First-principles data

Compound  Space group  System  Theory  Remark  Result  measured
BaCuSF  P4/nmm  -  PET-OMAD-S (machine-learned potential)  -  cell volume per atom 18 Å³/atom  -
Ba2PbS3 (barium lead sulfide)  P-3m1  -  PBEsol  -  incompressibility 51 GPa  -
MoVS3Se  Pm  -  HSE06  -  computed energy gap 0.0 eV  -
Lu4Sb2BiAs  R-3m  R-3m order with 40% unlike pairs  PBEsol  -  computed energy gap 0.0 eV  -
VWZn intermetallic  P3m1  -  HSE06  doubtful: it includes the strain energy of another functional's geometry  heat of formation 0.2 eV per atom  -
CoAl8 intermetallic  I4/mmm  -  PBEsol  -  cell volume per atom 15 Å³/atom  -
Ta2Nb2Ni5  Immm  -  PBEsol  -  cell volume per atom 14 Å³/atom  -
α-quartz germanium dioxide  P3121  -  PBEsol+D3(BJ)  -  cell volume per atom 13 Å³/atom  volume 13.53 Å³/atom (diffraction)